Calculated properties

Compound, Symmetry, System, Theory, Result, experiment
wurtzite ZnS, P63mc, -, DFT (PBE), mean atomic volume 20 Å^3/atom, volume = 19.81 Å³/atom (diffraction)
anatase HfO2, I41/amd, -, DFT (PBEsol), ε_s 13, HfO2 (phase not stated): static permittivity = 24
NbRuRhCu, "P4mm, tetragonal", -, WC, N(E) within ~0.2 eV of E_F 0.432 states/eV per atom; average v_F 4.034 10⁵ m/s, -
B2 IrAl, "Pm3̄m, cubic", "-1.5% biaxial strain in the (001) plane, other dimensions held", DFT (PBEsol), "N(E) within ~0.2 eV of E_F 0.242 states/eV per atom; intraband plasma frequency ω_p (isotropic average) 4.392 eV; ħω_p,ab 4.280 eV; ω_p ∥ c 4.607 eV; direction-averaged ρλ 23.43 10⁻¹⁶ Ω m²; basal-plane ρλ 26.28 10⁻¹⁶ Ω m²", -
hcp magnesium metal, -, -, PET-OMAD-S (machine-learned potential), shear modulus (VRH average) 19.65 GPa; polycrystalline Young's modulus (Hill) 49.77 GPa; stiffness matrix element C11 62.87 GPa; stiffness matrix element C12 25.17 GPa; stiffness matrix element C13 18.93 GPa; stiffness matrix element C33 67.71 GPa, "shear modulus = 17.7 GPa (hexagonal), Young's modulus = 44 GPa (tensile), C11 = 59.7 GPa (hcp, single crystal, 298 K), C12 = 26.2 GPa (hexagonal, single crystal, 293 K, ultrasonic), C13 = 20.8 GPa (single crystal), C33 = 61.7 GPa (hcp, single crystal, 298 K)"
LiO₃Br, "R3m, rhombohedral", -, PBE+D3(BJ), theoretical lowest direct bandgap 3.834 eV, -
GaAlP₂, "P4̄m2, tetragonal", -, DFT (PBEsol), ρ_calc 3.251 g cm⁻³; avg. NN distance r_NN 2.361 Å; lattice parameter a 3.856 Å; unit-cell edge length c 5.448 Å; mean distance between the phosphorus site and the 4 closest atoms 2.361 Å, -
anatase titania, "I4₁/amd, tetragonal", -1% biaxial strain in the (001) plane, DFT (r2SCAN), mean atomic volume 11 Å^3/atom, "unstrained TiO2 (I41/amd): volume = 11.37 Å³/atom (298 K, diffraction)"